Calculated properties

Compound & Symmetry & Case & Functional & Remark & Result & experiment \\
\hline
δ-GaSe & P63mc, No. 186 & 2D form, number of layers: 1 & PBE+D3(BJ) & - & EA 3.80 eV & GaSe (phase not stated): electron affinity 3.35 eV \\
Mo2C & Pbcn & - & PBE & doubtful: it includes the strain energy of another functional's geometry & formation energy -0.19 eV atom⁻¹ & formation enthalpy -52.3 kJ/mol (orthorhombic, 298 K) \\
hcp Tc & P63/mmc & (0001) surface, 4.4 Å film & revPBE & - & density of states within about 0.2 eV of the Fermi energy 1.109 states/eV per atom & - \\
tetragonal KLaTiO4 & P4/nmm, No. 129 & - & HSE06 & - & computed band gap 4.04 eV & band gap 4.09 eV (powder) \\
rhombohedral ScSbSeTe2 & R3m, No. 160 & - & PBE+D3(BJ) & doubtful & density of states within about 0.2 eV of the Fermi energy 0.020 states/eV per atom & - \\
Mo3TeSe5 & - & 2D form & PET-OMAD-S (machine-learned potential) & doubtful: the cell and its end members may not have kept one structure & mixing energy relative to isostructural MoTe2 and MoSe2 sheets 4.660 meV/atom & - \\
cubic LaB6 & Pm-3m, No. 221 & - & PBE & - & density of states within about 0.2 eV of the Fermi energy 0.133 states/eV per atom & - \\
hexagonal ordered In0.5Ga0.5Se & P-6m2, No. 187 & substitutional lead impurity at the indium site (Pb_In), 1 of 8 replaced & r²SCAN+D3(BJ) & doubtful: it includes the strain energy of another functional's geometry & substitution energy 1.60 eV & - \\
MgHf2O5 & Cmcm & (001) surface, 15.5 Å film & r2SCAN & - & surface formation energy 1.93 J/m2 & - \\
Ca2Ge & Pnma & - & r2SCAN & - & cell length a 7.658 angstrom; b 4.840 angstrom; c 9.022 angstrom; ρ_calc 3.035 g/cm3; mean distance to the closest neighbouring atom 3.032 angstrom; minimum distance between any two atoms 2.995 angstrom & a = 7.734, b = 4.834, c = 9.069 Å (diffraction, on the paper's own axes) \\
CsCl-type MgTl & - & - & r²SCAN+D3(BJ) & - & density of states within about 0.4 eV of the Fermi energy 0.337 states/eV per atom & - \\
rhombohedral ordered In0.4Ga0.2Al0.4As & R3m, No. 160 & (11-20) surface plane, 8.3 Å thick film & r2SCAN & - & mean distance to the closest neighbouring atom 2.489 angstrom; distance between the top and bottom atomic planes of the slab 7.173 angstrom; minimum distance between any two atoms 2.417 angstrom & - \\
4H-Ag & P63/mmc, No. 194 & (0001) surface plane, 16.5 Å thick film & PBE+rVV10L & - & electron work function 4.50 eV & Ag (Fm-3m): work function 4.31 eV (zero-temperature intercept of linear fit in T) \\
trigonal La2O2Se & P-3m1, No. 164 & - & PBE & - & cell length a 4.098 angstrom; c 7.183 angstrom & a = 4.07, c = 7.124 Å (hexagonal La2O3 type) \\
YIn3 & - & (111) film, about 10 Å thick, with Mg for the outermost In & WC & doubtful & density of states within about 0.2 eV of the Fermi energy 0.784 states/eV per atom & - \\
tetragonal TaMoN & P4/nmm, No. 129 & (100) surface plane, 7.7 Å thick film & PBE & - & density of states within about 0.2 eV of the Fermi energy 0.689 states/eV per atom & - \\
thortveitite-type Mg2As2O7 & C2/m & (110) surface, 10.4 Å film & PBE+D3 & doubtful: it includes the strain energy of another functional's geometry & surface formation energy 0.72 J/m2 & - \\
B1 CaSe & - & (110) surface plane, 6.2 Å thick film & PBE0@PBE & - & computed band gap 2.89 eV & bulk CaSe (NaCl type, Fm-3m): band gap 3.85 eV (single crystal, 2 K, indirect, X conduction band to Gamma valence band) \\
trigonal In2GaAs3 & P3m1, No. 156 & neutral vacancy on the gallium sublattice (V_Ga), supercell size: 24 atoms & PBE & - & average outward movement of the atoms coordinating the defect site -0.196 angstrom; largest displacement of a host atom 0.482 angstrom & - \\
triclinic ordered W0.5Mo0.5S1.75Te0.25 & P1, No. 1 & substitutional arsenic impurity at the sulfur site (As_S) (site 7 of 7), 1 of 14 replaced & rVV10 & doubtful & computed maximum bandgap in the neighbourhood of the Fermi energy 0.705 eV & - \\
ZrTiSi4 & Amm2 & - & PET-OMat-S (machine-learned potential) & - & volume 15.6 Å³/atom & - \\
tetragonal ordered Cd0.5Hg0.5Te & P-4m2, No. 115 & - & PBE & - & ρ_calc 6.447 g/cm3; mean distance to the closest neighbouring atom 2.872 angstrom; avg. distance from Hg to its 4 NNs 2.881 angstrom; avg. distance from Cd to its 4 NNs 2.869 angstrom & - \\
B20 MnSi & - & (001) surface plane, 4.5 Å thick film & BLYP & - & electron work function 3.82 eV & - \\
TiO2(B) & C2/m & (100) surface, 11.6 Å film & LDA & - & ionization potential (IP) 7.83 eV & TiO2 (anatase, I41/amd): ionisation energy 7.3 eV (valence band maximum relative to vacuum) \\